Calculated properties

(110) 3C-gallium monophosphide surface, thickness t = 17.3 Å | PBE0@PBE | E_vac − E_VBM 6.08 eV [lab value: ionisation energy 5.95 eV ((110) face)]
alpha-tin(II) oxide [P4/nmm], two-dimensional crystal, 3 monolayers | rev-vdW-DF2 | E_vac − E_VBM 4.50 eV [lab value: SnO (P4/nmm): ionisation energy 4.65 eV (film, p-type, measured in air, photoelectron spectroscopy in air)]
CuInTe2 [I-42d], (110) surface, 4.4 Å film | PBEsol | E_vac − E_VBM 4.84 eV
NaBiSeTe [R3m], (11-20) surface, 8.7 Å film | LAK | E_vac − E_VBM 5.05 eV
(100) GaPSe4 surface [I-4], thickness t = 12.0 Å | PBEsol | E_vac − E_VBM 5.86 eV
BiSbTe3, two-dimensional crystal | PBE (remark: doubtful) | E_vac − E_VBM 5.01 eV
bismuth oxyselenide (Bi2O2Se) [I4/mmm], (101) surface plane, thickness t = 11.0 Å | LDA | E_vac − E_VBM 4.80 eV [lab value: Bi2O2Se (I4/mmm): ionisation energy 5.1 eV (n-type, valence band level)]
(100) orthorhombic magnesium silicon nitride surface, thickness t = 5.3 Å | PBEsol | E_vac − E_VBM 4.89 eV